r2SCAN+rVV10 gives InAlP2 in Pna21 a mean atomic volume of 23 Å3/atom.
r2SCAN+rVV10 gives Te5Zr2 in Pmma, #51 a mean atomic volume of 33 Å3/atom.
r2SCAN gives GaF3 in Pm-3m a mean atomic volume of 13 Å3/atom. As measured, GaF3 (R-3c) has a volume of 11.77 Å³/atom (293 K, diffraction).
r2SCAN gives NiPt2B in Pnma a mean atomic volume of 12 Å3/atom.